Computed values

DFT (PBEsol) predicts that CaRu$_4$Ge$_6$ [No. 121] has a lattice parameter a of 6.452 Å, a lattice parameter c of 9.114 Å, a ρ$_{calc}$ of 7.705 g/cm³, a mean nearest-neighbour (NN) spacing of 2.459 Å and a minimum nearest-neighbour distance of 2.362 Å. r2SCAN+D3(BJ) gives a sheet of Hf4ZrS4Se6 [Cm] (1 layer) a formation energy per atom of -1.60 eV per atom. r2SCAN meta-GGA gives the (110) surface plane of MgAg$_2$Cu [No. 225] (t$_{film}$ = 11.1 Å) a WF of 4.26 eV. DFT (PBEsol) predicts that CrCo$_5$ [No. 12] (remark: doubtful) has a net spin moment of 0.66 μB/atom. r2SCAN meta-GGA predicts that the (110) surface plane of CoPt$_3$ [No. 47] (t$_{film}$ = 4.4 Å) has a mean nearest-neighbour (NN) spacing of 2.637 Å, a film thickness measured between the outermost atomic centers of 2.340 Å and a minimum nearest-neighbour distance of 2.613 Å. HSE06 hybrid DFT predicts that Ca$_3$Rh$_8$In [No. 160] has a DOS near E$_F$ (about ±0.4 eV) of 0.600 states/eV per atom. r2SCAN+D3(BJ) predicts that a substitutional yttrium impurity at the strontium site in strontium dioxide (SrO$_2$) [No. 63] (on 1 of 12 sublattice sites) has a net μ$_{spin}$ per cell of 1 μ_B and a largest local magnetic moment (spin contribution) of 0.492 μ_B. BEEF-vdW predicts that the (010) surface plane of Sc$_5$ZrP$_6$ [No. 12] (t$_{film}$ = 5.6 Å) has a DOS near E$_F$ (about ±0.2 eV) of 0.499 states/eV per atom. DFT (PBEsol) predicts that the (110) surface plane of TiMnIrGe [No. 216] (t$_{film}$ = 4.2 Å) (remark: doubtful) has a largest local magnetic moment (spin contribution) of 2.361 μ_B. HISS predicts that the (010) surface plane of TiV$_2$C$_2$ [No. 71] (t$_{film}$ = 6.0 Å) has a calculated electronic band gap of 0.00 eV. r2SCAN meta-GGA gives SrCoTeO5 [C2/c] a net spin moment of 0.38 μB/atom. DFT-LDA predicts that a substitutional phosphorus impurity at the sulfur site (next to 3 Mo) in MoTaS$_4$ [No. 187] (on 1 of 16 sublattice sites) has a DOS near E$_F$ (about ±0.4 eV) of 0.472 states/eV per atom. HSE06 hybrid DFT gives a neutral palladium interstitial in BaPdSn$_3$ [No. 107] (25-site supercell, all Δμ = 0 relative to the elemental phases) (remark: doubtful: it includes the strain energy of another functional's geometry) a formation energy E$_f$ of -0.49 eV. HSE06 hybrid DFT predicts that GaAl$_7$P$_7$As [No. 8] (remark: doubtful: it includes the strain energy of another functional's geometry) has a formation energy per atom of -0.69 eV per atom. r2SCAN meta-GGA predicts that a substitutional lithium impurity at the niobium site (3-fold site) in Nb$_4$AlC$_3$ MAX phase (with 12.5% lithium) has a lattice parameter a of 3.141 Å, a lattice parameter c of 24.55 Å and a relative change in volume per atom of 1.133 %. DFT-LDA gives Zn$_4$B$_6$O$_{13}$ [No. 217] a calculated maximum gap around the Fermi energy of 3.475 eV and a calculated HOMO-LUMO gap of 3.475 eV. As measured, it has a band gap of 5.82 eV (powder, absorption spectroscopy).